- HgF2 in Fm-3m: PET-OMAD-S (machine-learned potential) bulk modulus 105 GPa; vs experimental value: bulk modulus = 94.4 GPa (powder, high-pressure X-ray diffraction)
- MnPtPdNi in Pmmm: r2SCAN (remark: doubtful: it includes the strain energy of another functional's geometry) formation energy -0.39 eV/atom
- In7GaAsSb7 in R3m: PET-OMat-S (machine-learned potential) C44 14.70 GPa, Poisson's ratio νH in the Hill approximation 0.308, Vickers hardness HV from an empirical formula 2.583 GPa, polycrystalline longitudinal sound velocity 3.392 km/s, transverse elastic wave velocity in the polycrystal 1.787 km/s, θD from elastic constants 182.1 K
- SnSiGe2O8 in P-1: r2SCAN computed band gap 2.63 eV